crystal  space group  method  remark  result  expt.
TmLuF6  P-6, #174  HSE  4f levels left out  calculated band-gap energy 10.22 eV  -
InCl  Fm-3m, #225  DD-r2SCANH with spin-orbit coupling  -  DD-r2SCANH minimum direct gap minus fundamental gap 0.00 eV  -
LiNbN2  P3m1, #156  PBEsol, harmonic  -  softest optical mode frequency at q = 0 in GGA-PBEsol (negative if unstable) 108 cm^-1; PBEsol maximum zone-center phonon frequency without the nonanalytic term 668 cm^-1; PBEsol-calculated frequency of the lowest-lying cell-doubling phonon (negative for an unstable mode) -76 cm^-1; PBEsol minimum phonon frequency ω_min (negative if imaginary, otherwise set to 0) -76 cm^-1; ω_max (PBEsol phonons) 727 cm^-1  -
TlMnCrTe2  I-4m2  r²SCAN  -  formation energy from the elements -0.41 eV/atom  -
Rb2Mg(CO3)2  R-3m, #166  r²SCAN  -  shear elastic modulus 25 GPa; Young modulus 65 GPa  -
ScIrGa  P-62m, #189  r²SCAN  -  incompressibility 148 GPa  -
tetragonal Mg2TiO4  -  r2SCANh  -  V/N 10.6 A^3/atom  -
CuGaGe2N4  Pc  r²SCAN  -  total magnetic moment per atom 0.00 μB/atom  -
MgTiN2  R-3m, #166  r2SCAN+rVV10  -  formation energy from the elements -1.63 eV/atom  -
(SBrF2)(BF4)  Cm, #8  r2SCAN+D4  -  V/N 16.2 A^3/atom  -
Sr2BiUTe2  C2/m  GGA-PBE  -  ρ 6.71 g/cc; formation energy with respect to competing phases 142 meV atom⁻¹; cohesive energy 3.83 eV/atom; density of states at the Fermi level 0.67 per eV per atom  -
Mg2Ni3Si  R-3m  GGA-PBE  -  total magnetic moment per atom 0.00 μB/atom  -
Cs2CoO3  Cmcm, #63  HSE  -  largest local moment 2.96 μB; magnetization 0.00 T; lowest energy among non-FM spin configurations, referenced to FM -236 meV per magnetic atom  -
InReO4F2  P-1, #2  r2SCAN+rVV10  -  formation energy from the elements -2.05 eV/atom  -
Li6Si2O7  P-421m  r2SCAN+rVV10  -  V/N 9.4 A^3/atom  volume 9.68 Å³/atom (diffraction)
Li5InS4  I222, #23  r²SCAN  -  V/N 19.6 A^3/atom  -
NaLuF4  I41/amd, #141  HSE  -  calculated band-gap energy 9.06 eV  -
Cs3Fe8As8  P4/mmm, #123  r²SCAN  -  largest local moment 2.84 μB; magnetization 0.00 T; abs((N_↑ − N_↓)/(N_↑ + N_↓)) at EF 0.0 %; lowest energy among non-FM spin configurations, referenced to FM -351 meV per magnetic atom  -
LiPN2  I-42d  r2SCAN+rVV10  -  ρ 2.97 g/cc; cohesive energy 4.70 eV/atom  -
ordered Gd2Mg0.5Zn0.5  P4/mmm, #123  GGA-PBE  -  formation energy from the elements -0.14 eV/atom  -
Ca2ZrSi4O12  P21/m, #11  G0W0@r2SCAN  -  calculated Eg,dir − Eg (G0W0, no excitonic effects) 0.19 eV  -
Li5Cu9Al2Si4  Pmm2, #25  r²SCAN  -  formation energy from the elements -0.22 eV/atom  -
BaMg(CO3)2  R-3c, #167  r²SCAN  -  ρ 3.83 g/cc; formation energy with respect to competing phases 1 meV atom⁻¹; cohesive energy 5.93 eV/atom  BaMg(CO3)2 (norsethite, R32): density 3.837 g/cm³ (single crystal, natural)
Rb2NdScSe4  P-3m1, #164  r2SCAN+rVV10  -  V/N 29.8 A^3/atom  -